DFT results

At the r2SCAN level, Zr3C2O2 in No. 166 shows a volume of 12.4 Å³ per atom.
At the r2SCAN level, SrSnBi2 in No. 123 shows a volume of 31.2 Å³ per atom.
As measured, Al2Ge2O7 (C2/c) has a volume of 11.39 Å³/atom (diffraction). At the r2SCAN level, Al2Ge2O7 in No. 2 shows a volume of 9.1 Å³ per atom.
According to HSE06, Cu2Ti3Nb2O12 in No. 5 has a volume of 12.5 Å³ per atom.
According to r2SCAN+rVV10, Sb6Te2Se in No. 164 has a volume of 33.2 Å³ per atom.
According to r2SCAN, Ca4C in No. 221 has a volume of 29.9 Å³ per atom.
At the r2SCAN+rVV10 level, CsGaBi2Sb2 in No. 62 shows a volume of 36.5 Å³ per atom.
At the r2SCAN level, MgPdCuBi in No. 216 shows a volume of 18.1 Å³ per atom.
At the optB86b-vdW level, Y2SnTe7 in No. 139 shows a volume of 30.7 Å³ per atom.
According to r2SCAN, V9CON7 in No. 187 has a volume of 8.6 Å³ per atom.
According to r2SCAN, RaSn2 in No. 164 has a volume of 38.1 Å³ per atom.
At the r2SCAN+rVV10 level, V2Mo2O11 in No. 166 shows a volume of 13.7 Å³ per atom.
At the r2SCAN+rVV10 level, ordered Ga2Te1.75Se1.25 in No. 1 shows a volume of 28.7 Å³ per atom.
According to r2SCAN, CrMoN4 in No. 59 has a volume of 8.6 Å³ per atom.
According to r2SCAN, NbTcN in No. 129 has a volume of 12.0 Å³ per atom.
At the r2SCAN+U level, CaFe3Ti4O12 in No. 204 shows a volume of 10.5 Å³ per atom.
At the r2SCAN+rVV10 level, BaSbAs in No. 11 shows a volume of 32.2 Å³ per atom.
At the r2SCAN level, TlZn3O4 in No. 121 shows a volume of 13.5 Å³ per atom.
At the LDA level, Th2AsI2 in No. 166 shows a volume of 31.9 Å³ per atom.
At the r2SCAN level, CoAl5Te3O18 in No. 35 shows a volume of 9.6 Å³ per atom.
According to r2SCAN+rVV10, Cd2AsI in No. 122 has a volume of 33.3 Å³ per atom.
At the rev-vdW-DF2 level, Ca4BiO3 in No. 194 shows a volume of 17.4 Å³ per atom.
At the r2SCAN level, PbSn2O6 in No. 150 shows a volume of 12.6 Å³ per atom.
According to r2SCAN, Pb2GeTa4O13 in No. 4 has a volume of 14.8 Å³ per atom.